We ran PBEsol+D3(BJ) on alpha-SnCN$_{2}$H$_{5}$I$_{3}$ (Amm2, orthorhombic) ([010] axis strained uniaxially by +1.5%) and found that its hole eff. mass (directional harmonic avg.) is 0.090 m0. We ran GGA-PBE on a sheet of MoSSe and found that its ionization energy is 5.56 eV. When Sb$_{4}$Si$_{3}$O$_{12}$ (I$\bar{4}$3d, cubic) is calculated with MACE-MPA-0 (machine-learned potential) (remark: without LO-TO splitting), the ω$_{max}$(Γ) is 933 cm^-1. We ran DFT-LDA on W$_{3}$VS$_{7}$Se (P3m1, trigonal) ((0001) in-plane biaxial strain of -2.4%) and found that its calculated energy band gap is 0.00 eV. When Ti$_{2}$PtPdSi$_{2}$ (Pmn2$_{1}$, orthorhombic) ([001] axis strained uniaxially by -1.2%) is calculated with PET-OMat-S (machine-learned potential), the V/N is 14.9 A^3/atom. When NaYO$_{2}$ (R$\bar{3}$m, rhombohedral) is calculated with GGA-PBE, the ρ is 4.242 g cm⁻³, the ⟨d$_{NN}$⟩ is 2.358 Å, the unit-cell edge length a is 3.416 Å, the unit-cell edge length c is 16.73 Å and the average Y-site bond length (6 nearest neighbors) is 2.293 Å. Experiment gives it a = 3.405, c = 16.601 Å (powder XRD). We ran PBEsol+D3(BJ) on In$_{3}$GaTe$_{2}$Se$_{2}$ (P3m1, trigonal) (remark: doubtful: it includes the strain energy of another functional's geometry) and found that its E$_{form}$ is -0.29 eV per atom. When CdMgSn$_{2}$O$_{6}$ (R3, rhombohedral) is calculated with r2SCAN+D3(BJ), the hole eff. mass (directional harmonic avg.) is 2.280 m0.